First-principles data

Task: estimate the r²SCAN result for a neutral Ti-on-S antisite in TiS (space group P-6m2) (36-atom cell, Ti-rich).
Answer: formation enthalpy 3.09 eV

Task: estimate the PBE result for the (111) surface of Mo (8.2 Å slab).
Answer: WF 4.04 eV
Experimentally, it has a work function of 4.3 eV (single crystal, (111) face, thermionic emission).

Task: estimate the PBE+D3(BJ) result for Br at the Se position (site 3 of 3) in trigonal In3GaTeSe3 (space group P3m1) (1 in every 12 substituted).
Answer: substitutional energy 0.45 eV

Q: What does PBEsol give for orthorhombic MgZn3S3Se (space group Amm2) (remark: doubtful: it includes the strain energy of another functional's geometry)?
A: The heat of formation is -0.91 eV/atom.

Q: What does HSE06 give for the (11-20) surface of rhombohedral InAlSbBi (space group R3m) (6.9 Å slab)?
A: The valence band maximum below the vacuum level is 4.84 eV.

Q: What does PET-MAD-S 1.6+D3(BJ) (machine-learned potential) give for a nanosheet of HfZrSnS6 (remark: doubtful: the cell and its end members may not have kept one structure)?
A: The E_mix (reference: Hf2ZrS6 and ZrSn2S6 sheets of the same type) is 14.33 meV per atom.

Q: What does RPBE give for the (001) surface of orthorhombic ZrTa2Si6 (space group C222) (20.1 Å slab)?
A: The WF is 3.99 eV.

Q: What does Tersoff (force field) give for the (001) surface of keatite (SiO2) (4.6 Å slab)?
A: The surface energy per unit area is 1.38 J m⁻².
In experiments on SiO2 (amorphous), the mean surface energy is 0.26 J/m² (296 K, total surface energy, anhydrous, heat of solution).

Q: What does PBE+D3 give for the (010) surface of monoclinic Hg3S2Se (space group Cm) (6.3 Å slab)?
A: The electron affinity (EA) is 4.64 eV.

Task: estimate the r²SCAN result for lacunar spinel GaTa4Se8.
Answer: lattice constant a 10.45 Å
Experimentally, GaTa4Se8 (F-43m) has a = 10.364 Å (single crystal, 90 K, single-crystal X-ray diffraction).

Q: What does SCAN give for a nanosheet of rhombohedral MnBi2Te4 (space group R-3m) (2-layer)?
A: The net spin moment is 0.71 μB/atom.

Task: estimate the PBEsol result for trigonal YGaN2 (space group P3m1).
Answer: mean atomic volume 14.6 Å3/atom